DFT results

Compound	Symmetry	System	lab value	Functional	Remark	Result
Bi3NbO7	C2221	-	-	r2SCAN	-	volume 15 Å³/atom
SbNO	I212121	-	-	LDA	-	volume 19 Å³/atom
hexagonal Mo₂GaC	#187	sheared by +2.25% between the [1-100] and [11-20] axes	-	AM05	doubtful: the average over energy may be far from the value at the Fermi level itself, and can even change the other way	density of states within about 0.2 eV of the Fermi level 0.569 states/eV per atom
orthorhombic Ge₂Si₂C	#44	P = 8 GPa	-	r2SCAN	-	density of states within about 0.2 eV of the Fermi level 0.072 states/eV per atom
monoclinic Sc₂CrMnCSi₂	#8	Cm atomic arrangement with 100% mixed pairs	-	r2SCAN	doubtful	density of states within about 0.4 eV of the Fermi level 0.407 states/eV per atom; spin polarisation near the Fermi level -7.13 %; largest spin moment on one atom 2.193 μB
trigonal HfZrSe₂Te₂	#164	-	-	rev-vdW-DF2	-	volume 27 Å³/atom
tetragonal ordered Hf₀.₂₅Zr₀.₇₅O₂	#121	+0.75% equibiaxial strain in (100)	-	r2SCAN	-	volume 11 Å³/atom
monoclinic copper(III) fluoride	#12	sheared by +3% between the [010] and [001] axes	-	HSE06+D3(BJ)	-	calculated band gap 3.2 eV
Ti2Au2C	R-3m	-	-	r2SCAN	-	density of states within about 0.2 eV of the Fermi level 0.420 states/eV per atom; shear modulus (Hill average) 63.60 GPa; Young's modulus (Hill average) 168.0 GPa; elastic constant C11 240.9 GPa; elastic constant C12 104.0 GPa; elastic constant C13 112.2 GPa
NaAuI6	P-1	-	-	HSE06	-	calculated smallest direct gap 1.575 eV; shear modulus (Hill average) 2.62 GPa; Young's modulus (Hill average) 6.64 GPa; Poisson's ratio (Hill average) 0.267; longitudinal speed of sound in a polycrystal 1.392 km/s; transverse speed of sound in a polycrystal 0.785 km/s
rhombohedral ordered Hf₀.₇₅Ti₀.₂₅Fe₂	#160	-0.75% equibiaxial strain in (10-10)	-	PBEsol	doubtful	density of states within about 0.4 eV of the Fermi level 0.976 states/eV per atom; spin polarisation near the Fermi level -11.81 %; largest spin moment on one atom 1.731 μB; energy relative to the unstrained cell 1.596 meV/atom; mean in-plane stress, positive in tension -2.535 GPa
orthorhombic MnPd₃Ag₄	#71	-	-	MACE-MPA-0 (machine-learned potential)	-	volume 17 Å³/atom
Sr3MgZr4O12	P-42m	-	-	PBEsol	-	energy of formation -3.3 eV/atom
trigonal CdZrN₂	#156	-	-	PET-MAD-S 1.6 (machine-learned potential)	-	elastic constant C44 14.00 GPa; Poisson's ratio (Hill average) 0.368; longitudinal speed of sound in a polycrystal 5.768 km/s; transverse speed of sound in a polycrystal 2.638 km/s; elastic Debye temperature 368.5 K
B3 zinc(II) oxide	-	sheared by +2.25% between the [110] and [001] axes	unstrained ZnO (zinc blende, F-43m): band gap = 3.27 eV	PBEsol	-	calculated smallest direct gap 0.568 eV
hexagonal IrCu₁₁	#189	-	-	SevenNet-l3i5 (machine-learned potential)	-	bulk modulus 166 GPa
monoclinic Ga₃In₃P₂Sb₄	#8	-	-	PBEsol	-	volume 28 Å³/atom
1T-platinum diselenide	#164	under uniaxial strain of -0.5% in the [11-20] direction	-	HSE06+D3(BJ)	-	density of states within about 0.2 eV of the Fermi level 0.062 states/eV per atom
rhombohedral Sc₈AsP₃Se₄	#166	-	-	PBEsol	-	density of states within about 0.4 eV of the Fermi level 0.383 states/eV per atom
tetragonal FePt₂Rh	#119	-	-	HSE06	-	density of states within about 0.2 eV of the Fermi level 0.440 states/eV per atom; spin polarisation near the Fermi level -21.23 %; largest spin moment on one atom 3.608 μB
Hf3GeO8	I-42m	on the lattice of Hf3SiO8	-	PBEsol	-	elastic constant C33 381.1 GPa; elastic constant C44 32.24 GPa; Poisson's ratio (Hill average) 0.371; longitudinal speed of sound in a polycrystal 5.912 km/s; transverse speed of sound in a polycrystal 2.675 km/s; elastic Debye temperature 410.4 K
tetragonal Ru₄Ni₅	#139	-	-	r2SCAN	-	volume 12 Å³/atom
hexagonal PuRhIn	#189	-	-	r2SCAN	not the ground state	volume 22 Å³/atom
hexagonal Hf₂InP	#194	biaxially strained by +1.5% in the (0001) plane, cell otherwise fixed	-	PET-OMAD-S (machine-learned potential)	-	energy relative to the unstrained cell 6.548 meV/atom; mean in-plane stress, positive in tension 3.245 GPa
Nb2Sn3S10	C2/m	+3% shear strain between [010] and [100]	-	HSE06+D3(BJ)	doubtful: the cells may differ in a second way, such as a distortion that only some of them made, so their differences needn't come from the stated change	calculated band gap 0.8 eV
trigonal PbMgZn₂Te₄	#156	-	-	PET-MAD-S 1.6 (machine-learned potential)	without LO-TO splitting	top optical phonon 262 cm-1
rhombohedral Sc₂NiAlO₆	#146	-	-	PBEsol	-	density of states within about 0.2 eV of the Fermi level 0.416 states/eV per atom; spin polarisation near the Fermi level 100 %; largest spin moment on one atom 0.736 μB
orthorhombic ScGeTe₄	#36	P = 3 GPa	-	r²SCAN+rVV10	-	longest distance from Sc to its first shell of neighbours 3.051 Å; change in volume -8.310 %
GaAlAs2	C2/m	on the lattice of GaAlP2	-	PBEsol	-	shear modulus (Hill average) 33.57 GPa; Young's modulus (Hill average) 91.34 GPa; Poisson's ratio (Hill average) 0.360; longitudinal speed of sound in a polycrystal 5.561 km/s; transverse speed of sound in a polycrystal 2.597 km/s; elastic Debye temperature 317.7 K
tetragonal sodium tantalum oxide	-	-	NaTaO3 (perovskite, Pnma): band gap = 4.0 eV (powder, diffuse reflectance)	HSE06@PBE	-	calculated band gap 4.1 eV
monoclinic AgZnAlSe₃	#8	Cm atomic arrangement with 57% mixed pairs	-	GAM	doubtful: it includes the strain energy of another functional's geometry	energy of formation -0.3 eV/atom
SiNi3Ge2	P3m1	-	-	PBEsol	-	density 7.350 g/cm³; mean distance to the nearest neighbour 2.347 Å; lattice constant a 3.899 Å; lattice constant c 11.99 Å; mean distance from the Si site to its first shell of neighbours 2.522 Å